Simulation summary

CuRhSbAs (P3m1, #156) was studied in PBE, where its volume equals 19 Å³ per atom.
Within PBE, SnC (Fm-3m) is found to have a volume of 14 Å³ per atom.
WTiO4 (Cmmm) (-1.2% uniaxial strain along [001]) was studied in PET-OMat-S (machine-learned potential) (remark: doubtful: it relaxed to a cell whose proportions differ from the given one's by over 8%), where its volume equals 12 Å³ per atom.
AlPO4 (I-4) was studied in MACE-MPA-0 (machine-learned potential), where its volume equals 16 Å³ per atom. Experimentally, AlPO4 (P3221) has a volume of 12.88 Å³/atom (298 K, diffraction).
ordered Ta0.5Nb0.5C (R-3m, #166) was studied in PBE, where its volume equals 11 Å³ per atom.
ordered Cd0.5Zn0.5F2 (Cmmm, #65) (-3% uniaxial strain along [100]) was studied in PBEsol, where its volume equals 13 Å³ per atom.
B1 cadmium(II) selenide was studied in PBE, where its volume equals 24 Å³ per atom. In experiments on CdSe (P63mc), the volume is 28.05 Å³/atom (diffraction).
Within vdW-DF2, TaCl2Br2 (Cm) (at 3 GPa) is found to have a volume of 26 Å³ per atom.
Within r2SCAN, WTa (Cmme, #67) (-1% biaxial strain in the (100) plane) is found to have a volume of 17 Å³ per atom.
Ge7S2Se5 (C2/m, #12) was studied in PBEsol, where its volume equals 21 Å³ per atom.
Cu2Rh (I4/mmm, #139) was studied in MACE-MPA-0 (machine-learned potential), where its volume equals 13 Å³ per atom.
ordered Hf0.5Zr0.5O2 (P-4m2, #115) was studied in SevenNet-0 (machine-learned potential), where its volume equals 11 Å³ per atom.
Ir3PdGeSi3 (Pm, #6) was studied in PBEsol, where its volume equals 15 Å³ per atom.
ReMoO6 (P4mm) was studied in PET-OMat-S (machine-learned potential), where its volume equals 14 Å³ per atom.
HfPtS4 (P2/m) (-3.6% biaxial strain in the (100) plane) was studied in r2SCAN+rVV10, where its volume equals 20 Å³ per atom.
Mn3MoO8 (P2/m, #10) (-1% biaxial strain in the (001) plane) was studied in SevenNet-l3i5 (machine-learned potential), where its volume equals 11 Å³ per atom.
Within r2SCAN, yttrium monoaluminate (YAlO3) (R-3c, #167) (+0.75% biaxial strain in the (0001) plane) is found to have a volume of 10 Å³ per atom. Experimentally, unstrained YAlO3 (P63/mmc) has a volume of 12.34 Å³/atom (diffraction).
MnCo (Pm-3m, #221) was studied in RPBE, where its volume equals 12 Å³ per atom.
FeSrCO2 (P4/mmm, #123) was studied in SevenNet-0 (machine-learned potential), where its volume equals 12 Å³ per atom.
Within SevenNet-0 (machine-learned potential), Ni4GeSi3 (Pm) (+2% uniaxial strain along [010]) is found to have a volume of 13 Å³ per atom.
Within PBE, CuCd2MgO4 (P3m1, #156) is found to have a volume of 14 Å³ per atom.
Cu3GeO4 (C2/m, #12) was studied in rev-vdW-DF2, where its volume equals 12 Å³ per atom.
Within PET-OMat-S (machine-learned potential), CuNiCo2 (Cm, #8) is found to have a volume of 11 Å³ per atom.
Within PET-OMAD-S+D3(BJ) (machine-learned potential), Al2LuLaO6 (P4/mmm, #123) is found to have a volume of 10 Å³ per atom.
Within PBE, Hg2SeTe (P-4m2) (-1.5% uniaxial strain along [001]) is found to have a volume of 34 Å³ per atom.
Within PBEsol, Sn2Ba3 (P43212, #96) (-1% uniaxial strain along [001]) is found to have a volume of 38 Å³ per atom.
Ti2SnPb3O9 (P4mm, #99) (-1.5% biaxial strain in the (001) plane) was studied in PBEsol, where its volume equals 13 Å³ per atom.
Within PET-OMAD-S (machine-learned potential), GST-225 (Ge2Sb2Te5) (P1, #1) is found to have a volume of 30 Å³ per atom.
MoReS2Se2 (P3m1) was studied in PBE+D3(BJ), where its volume equals 18 Å³ per atom.
Within PBEsol, Ta4VN5 (I4/m) is found to have a volume of 10 Å³ per atom.
Within SevenNet-l3i5 (machine-learned potential), elemental selenium (Se) (Pm-3m, #221) is found to have a volume of 23 Å³ per atom. As measured, Se (P21/c) has a volume of 28.47 Å³/atom (173 K, diffraction).
Within MACE-MPA-0 (machine-learned potential), ZrHfSrBaO6 (Pmmm, #47) is found to have a volume of 15 Å³ per atom.